{"compound": "TaO2(ClO2)", "space_group": "P21", "method": "HSE", "calculated least direct gap [eV]": 3.99}
{"compound": "Na2HfSe3", "space_group": "C2/m", "method": "HSE", "calculated least direct gap [eV]": 2.56}
{"compound": "Rb2LuInF6", "space_group": "Fm-3m", "method": "HSE", "calculated least direct gap [eV]": 4.38}
{"compound": "brannerite-type MgV2O6", "space_group": "C2/m", "method": "HSE", "calculated least direct gap [eV]": 4.17}
{"compound": "scheelite zirconium germanate", "method": "HSE", "calculated least direct gap [eV]": 5.93}
{"compound": "CsPtAg", "space_group": "P-6m2", "method": "HSE", "calculated least direct gap [eV]": 0.79}
{"compound": "CaCdGe2N4", "space_group": "I-4", "method": "HSE", "calculated least direct gap [eV]": 2.68}
{"compound": "NaSbTe2", "space_group": "Fd-3m", "method": "HSE", "calculated least direct gap [eV]": 1.53, "measured": "NaSbTe2 (alloy, Fm-3m): band gap = 0.47 eV"}
{"compound": "NiCr2Se2S2", "space_group": "C2/m", "method": "HSE", "calculated least direct gap [eV]": 1.63}
{"compound": "beta-gallium(II) selenide", "space_group": "P63/mmc", "method": "HSE", "calculated least direct gap [eV]": 1.81, "measured": "smallest direct gap = 1.97 eV (powder, diffuse reflectance)"}
{"compound": "Au2HgAs2", "space_group": "Cmcm", "method": "HSE", "calculated least direct gap [eV]": 0.60}
{"compound": "NaAlO2", "space_group": "I-42d", "method": "r²SCAN", "calculated least direct gap [eV]": 4.99}
{"compound": "KSbBr2F4", "space_group": "P42/m", "method": "r²SCAN", "calculated least direct gap [eV]": 3.51}
{"compound": "Si7PH7", "space_group": "P1", "method": "HSE", "calculated least direct gap [eV]": 2.67}
{"compound": "HgSnP2Se6", "space_group": "P21", "method": "r²SCANh", "calculated least direct gap [eV]": 2.28, "density [g/cm³]": 5.11}
{"compound": "NiSc6Cl10", "space_group": "P-1", "method": "HSE", "calculated least direct gap [eV]": 1.15}